First-principles data

r2SCAN predicts that stannite-type Cu$_2$ZnSiS$_4$ has a volume of 17.9 Å³ per atom. When Cu2ZnSiS4 (Pmn21) is measured, the volume is 18.26 Å³/atom (296 K, diffraction).

r2SCAN gives LiNaTa$_2$S$_6$ (space group Amm2, #38) a volume of 30.2 Å³ per atom.

r2SCAN+rVV10 gives SbOBr (space group P4/nmm, #129) ((001) in-plane biaxial strain of +4.5%, no out-of-plane cell relaxation) a hole mass (harmonic mean over directions) of 0.898 m_e, an energy relative to the unstrained cell of 42.83 meV/atom and a mean in-plane stress, positive in tension of 7.021 GPa.

HSE06 predicts that RbAmO$_2$F$_2$ (space group R$\bar{3}$m, #166) ((11$\bar{2}$0) in-plane biaxial strain of +2.25%, no out-of-plane cell relaxation) has a magnetic moment of 0.67 μB per atom.

HSE06 gives Fe4CoRh (space group F-43m) a formation energy of -0.06 eV per atom.

CHGNet 0.3.0 (machine-learned potential) gives GdPd$_2$Si$_2$ (space group I4/mmm, #139) (uniaxial [001] strain of -1.5%) an energy relative to the unstrained cell of 0.543 meV/atom and a uniaxial stress, positive in tension of -0.622 GPa.

HSE06 predicts that AuRhS$_2$ (space group P2/c, #13) (lattice parameters set to AuCoS$_2$ values) has a calculated band gap of 0.46 eV.

SevenNet-0 (machine-learned potential) gives TiNbF$_6$ (space group Fm$\bar{3}$m, #225) a volume of 16.8 Å³ per atom.

MACE-MPA-0 (machine-learned potential) gives Y$_6$HgIn$_5$ (space group Cmmm, #65) a shear modulus (Hill average) of 19.70 GPa, a Young's modulus (Hill average) of 53.24 GPa, a Poisson's ratio (Hill average) of 0.351, a longitudinal speed of sound in a polycrystal of 3.565 km/s, a transverse speed of sound in a polycrystal of 1.708 km/s and an elastic Debye temperature of 191.1 K.

PET-OMat-S (machine-learned potential) gives Rh$_8$AgAu (space group P2/m, #10) a bulk modulus of 205 GPa.

r2SCAN gives Cu4Zn3 (space group Immm) (at 7.5 GPa) a density of states within about 0.2 eV of the Fermi level of 0.249 states/eV per atom.

r2SCAN gives Ti$_4$FeRh (space group P4/mmm, #123) a density of states within about 0.2 eV of the Fermi level of 0.750 states/eV per atom.

evGW0@r2SCAN gives coesite (SiO2) (space group C2/c) (+2% biaxial strain in the (100) plane) an onset of strong absorption (10 per μm) of 10.73 eV, a reflectance at 589 nm of 3.933 %, a refractive index at 589 nm of 1.495, an extinction coefficient at 589 nm of 0.000, a refractive index at 193 nm of 1.563 and an extinction coefficient at 193 nm of 0.000. In the lab, unstrained SiO2 (coesite, C2/c) shows a refractive index of 1.59 (at 589 nm, mean index).

LDA predicts that RbIF (space group I4/mmm, #139) (remark: doubtful: it includes the strain energy of another functional's geometry) has a formation energy of -2.04 eV per atom.

r2SCAN+D3(BJ) gives TaWS$_2$Te$_2$ (space group P3m1, #156) (-2.4% equibiaxial strain in (0001)) a calculated band gap of 0.00 eV.

PBEsol predicts that MnFePt$_4$Ga$_2$ (space group P4/mmm, #123) has a shear modulus (Hill average) of 70.26 GPa, a Young's modulus (Hill average) of 189.9 GPa, an elastic constant C11 of 276.9 GPa, an elastic constant C12 of 196.5 GPa, an elastic constant C13 of 166.8 GPa and an elastic constant C33 of 299.7 GPa.

rigid-ion Morse (force field) predicts that ordered Zr$_{0.75}$Ti$_{0.25}$O$_2$ (space group P$\bar{4}$3m, #215) (-2.4% equibiaxial strain in (001)) has a volume of 10.7 Å³ per atom.

HSE06+D3(BJ) predicts that Pt$_2$Te$_3$ (space group R$\bar{3}$m, #166) has a calculated band gap of 0.00 eV.

PBEsol+DMFT predicts that BaVMnP$_2$ (space group I$\bar{4}$m2, #119) ((001) in-plane biaxial strain of -2.25%, no out-of-plane cell relaxation) has a largest lasting moment of a d shell in the paramagnet of 1.383 μB, a largest instantaneous moment of a d shell of 2.341 μB and a mass enhancement of the quasiparticles of 2.648.

SevenNet-l3i5 (machine-learned potential) predicts that SrPd$_2$GaP (space group I4mm, #107) has a formation energy of -0.80 eV per atom.

HSE06 gives Y$_6$WS$_{12}$ (space group R$\bar{3}$, #148) a lattice constant a of 11.65 Å, a lattice constant c of 11.22 Å, a density of 4.166 g/cm³, a mean distance to the nearest neighbour of 2.545 Å, a shortest distance from Y to its first shell of neighbours of 2.639 Å and a longest distance from Y to its first shell of neighbours of 3.075 Å.

AM05 gives CsNa2As (space group Pmmn) a volume of 33.8 Å³ per atom.

WC gives wolframite-type MgWO$_4$ (space group P2/c, #13) (+0.5% equibiaxial strain in (001)) a calculated smallest direct gap of 3.512 eV. Experiment gives unstrained MgWO4 (wolframite, monoclinic, P2/c) a band gap of 4.06 eV.

PBEsol gives TiCoCu (space group I4mm) (at 2.5 GPa) a magnetic moment of 0.10 μB per atom.

B3PW91 gives CuS$_2$O$_7$ (space group P$\bar{1}$, #2) (at 3 GPa) a calculated band gap of 3.88 eV.

RPA@r2SCAN predicts that Zn$_2$AlPN$_4$ (space group I$\bar{4}$, #82) (remark: doubtful: it includes the strain energy of another functional's geometry) has a formation energy of -0.80 eV per atom.

r2SCAN predicts that BaCaAsH (space group P6$_3$mc, #186) has a volume of 28.4 Å³ per atom.

LDA predicts that CrIr$_3$ (space group P6$_3$/mmc, #194) (uniaxial [0001] strain of +0.75%) has a density of states within about 0.2 eV of the Fermi level of 0.826 states/eV per atom and a largest spin moment on one atom of 0.000 μB.

r2SCAN gives Zr$_5$Tl (space group Cmmm, #65) ((010) in-plane biaxial strain of +2.4%, no out-of-plane cell relaxation) a density of states within about 0.2 eV of the Fermi level of 1.194 states/eV per atom, an energy relative to the unstrained cell of 15.93 meV/atom and a mean in-plane stress, positive in tension of 4.356 GPa.

PBEsol gives CoPt$_5$Zn$_4$ (space group P4/mmm, #123) ((001) in-plane biaxial strain of +1%, no out-of-plane cell relaxation) a magnetic moment of 0.24 μB per atom.

r2SCAN gives LaYSiN2O2 (space group P3m1) a formation energy of -2.18 eV per atom.

HISS predicts that FeCo3Pt (space group P21/m) (remark: doubtful: the cells may be in different spin or electronic states, so their differences needn't come from the stated change) has a magnetic moment of 1.84 μB per atom.